Computed values

Calculations on Cr incorporated on the Au sublattice (Cr_Au) in δ-AuSn [P6₃/mmc] (1-in-16 replacement) with optB88-vdW yield a spin polarisation near the Fermi level of -3.69 % and a largest spin moment on one atom of 3.745 μB.

With DFT-HSE06, we obtain for Cd₂HgZnTe₄ [Pm] a calculated widest gap near the Fermi level of 1.139 eV and a calculated gap between filled and empty levels of 1.139 eV.

With DFT-HSE06, we obtain for a (001)-oriented ZnSb₂ surface [P2₁/c] (12.9 Å thick) a calculated band gap of 1.14 eV.

Calculations on Bi incorporated on the vanadium sublattice (Bi_V) in scheelite-type lutetium orthovanadate [I4₁/a] (1-in-4 replacement) with r2SCAN+rVV10 yield a calculated widest gap near the Fermi level of 2.453 eV and a calculated gap between filled and empty levels of 2.453 eV. Experimentally, undoped LuVO4 (I41/amd) has a band gap of 3.79 eV (normal-incidence reflectance maximum).